| formula | symmetry | system | theory | remark | result | measured |
|---|---|---|---|---|---|---|
| TaZr2Ru4Ge2Si2 | Immm | - | HSE06 | - | DOS within ~0.4 eV of EF 0.337 states/eV per atom | - |
| HfZrTi2Ni4Si4 | Cm | +1.6% uniaxial strain along [100] | PBEsol | - | DOS within ~0.4 eV of EF 0.701 states/eV per atom; elastic strain energy 0.618 meV per atom; σ_uniaxial (tensile > 0) 1.215 GPa | - |
| TaTiPt10 | Pmmm | - | PBEsol | - | DOS within ~0.4 eV of EF 0.740 states/eV per atom | - |
| ScFeGe | I4/mmm | spins ferromagnetic | r2SCAN | doubtful: it relaxed to a cell whose proportions differ from the given one's by over 8% | DOS within ~0.4 eV of EF 0.730 states/eV per atom; spin polarization near the Fermi level -26.05 %; highest spin magnetic moment among all atomic sites 2.729 Bohr magnetons | ScFeGe (hexagonal Fe2P-type, P-62m): ordered moment = 0.53 μB (single crystal, for Fe, 4 K, single-crystal neutron diffraction) |
| Cu4Ag2Al9 | C2/m | +1.5% uniaxial strain along [010], other dimensions held | PBEsol | - | DOS within ~0.4 eV of EF 0.326 states/eV per atom; elastic strain energy 1.811 meV per atom; σ_uniaxial (tensile > 0) 2.549 GPa | - |
| orthorhombic MnAl6 | - | -2.4% uniaxial strain along [010], other dimensions held | PBEsol | - | DOS within ~0.4 eV of EF 0.319 states/eV per atom; elastic strain energy 5.969 meV per atom; σ_uniaxial (tensile > 0) -5.484 GPa | - |
| YLuAu4O8 | I-4 | on the lattice of YLuCu4O8 | PBEsol | - | DOS within ~0.4 eV of EF 0.502 states/eV per atom | - |
| TaO2 | P21/c | - | PBEsol | - | DOS within ~0.4 eV of EF 0.153 states/eV per atom | - |
| Ti2S2TeSe | Pmc21 | - | r2SCAN+D3(BJ) | - | DOS within ~0.4 eV of EF 0.333 states/eV per atom | - |
| MnSn2 | I4/mcm | spins parallel | PBEsol | - | DOS within ~0.4 eV of EF 0.616 states/eV per atom; spin polarization near the Fermi level -26.14 %; highest spin magnetic moment among all atomic sites 2.175 Bohr magnetons | MnSn2 (tetragonal, I4/mcm): ordered moment = 2.3 μB (for Mn, neutron diffraction) |
| Ba2Mg6Si2Ge | Imm2 | - | PBEsol | - | DOS within ~0.4 eV of EF 0.401 states/eV per atom; relative energy E_rel (reference: Amm2 ordering) 0.058 meV per atom | - |
| HfWN2 | P-6 | -1.6% biaxial strain in the (10-10) plane | PBEsol | - | DOS within ~0.4 eV of EF 0.153 states/eV per atom; elastic strain energy 11.43 meV per atom; average in-plane stress (tensile positive) -10.13 GPa | - |
| La2SbS | Imma | on the lattice of La2SbSe | r2SCAN | - | DOS within ~0.4 eV of EF 0.443 states/eV per atom | - |
| V2Pt2Se7Te | P3m1 | spins alternating (10-10) planes | HSE06+D3(BJ) | - | DOS within ~0.4 eV of EF 0.267 states/eV per atom; highest spin magnetic moment among all atomic sites 1.680 Bohr magnetons | - |
| Hf3TiRh4Si4 | Cm | - | PBEsol | - | DOS within ~0.4 eV of EF 0.638 states/eV per atom; relative energy E_rel (reference: Pm ordering) 0.945 meV per atom | - |
| Pt2Ni9Ge | I4/mmm | I4/mmm order with 56% unlike pairs | r2SCAN | - | DOS within ~0.4 eV of EF 0.948 states/eV per atom; spin polarization near the Fermi level -56.67 %; highest spin magnetic moment among all atomic sites 0.803 Bohr magnetons; relative energy E_rel (reference: P4/mmm ordering) 0.401 meV per atom | - |